Calculated properties

At the PBEsol level, L10 FeNi (-4.5% (001) biaxial strain, out-of-plane dimension fixed) (remark: without LO-TO splitting) shows a maximum zone-center phonon frequency (no LO-TO splitting) of 345 cm^-1.
According to MACE-MPA-0 (machine-learned potential), Al₃InO₆ (space group R3̄, No. 148) (R3 chemical order, 12% hetero-pairs) has an E_form of -2.75 eV per atom.
According to r2SCAN, Al₂PbS₄ (space group Cccm, No. 66) (remark: doubtful) has a harmonic mean of the directional hole effective masses of 0.695 m_e.
Experimentally, unstrained Te (P3121) has a volume of 33.99 Å³/atom (diffraction). According to r2SCAN+D4, t-Te (-2% biaxial strain parallel to (0001)) has an average volume per atom of 33.7 Å³ per atom.
According to PBE, Li₂S (space group Fm3̄m, No. 225) (in the unit cell of Li₂Se) has a min. optical phonon freq. at Γ (imag. as negative) of 229.4 cm^-1, a relative permittivity εr (electronic contribution, averaged over directions) of 3.799, a mean long-wavelength refractive index of 1.949 and a double refraction (ne − no) of 0.000.
According to PET-OMat-S (machine-learned potential), CN₄Ta₂W₃ (space group Amm2, No. 38) (remark: without LO-TO splitting) has a maximum zone-center phonon frequency (no LO-TO splitting) of 681 cm^-1.
As measured, ThNi2 (P6/mmm) has a volume of 17.50 Å³/atom (diffraction). According to SevenNet-0 (machine-learned potential), ThNi2 (space group Fd-3m) has an average volume per atom of 16.3 Å³ per atom.
At the r2SCAN level, Au3Cu3Sn2 (space group Amm2) (-3% uniaxial strain along [010]) shows a maximum distance from Sn to its first-shell neighbors of 3.303 Å and an average Poisson strain of 1.264 %.
According to PBE+D3(BJ), Ag₂BrCl (space group Imma, No. 74) (+1.2% biaxial strain parallel to (001)) has a computed minimum vertical band gap of 0.657 eV.
Experimentally, TeZn (F-43m) has a band gap of 2.26 eV. According to HSE06@PBE, TeZn (space group F4̄3m, No. 216) has a computed band gap of 2.23 eV.
At the PBE level, Cs2LiInCl6 (space group P4/mmm) (remark: doubtful: it includes the strain energy of another functional's geometry) shows an E_form of -1.63 eV per atom.
At the PBEsol level, Al₃As₄In (space group Amm2, No. 38) (-0.5% biaxial strain parallel to (010)) shows an average volume per atom of 24.0 Å³ per atom.